Formula & Space group & Method & V/N [Å³/atom] & measured \\
\hline
Mn₃FeAs₂ & P-4m2 & DFT-r2SCAN & 15.1 & - \\
Ca3Mn2Si3O12 & I41/a & r2SCAN+U & 11.0 & Ca3Mn2Si3O12 (Ia-3d): volume 10.99 Å³/atom (diffraction) \\
Bi₂SeS₂ & P3m1 & r2SCAN+D4 & 27.7 & - \\
Ge₃N₄ (trigermanium tetranitride) & P-43m & DFT-r2SCAN & 11.7 & - \\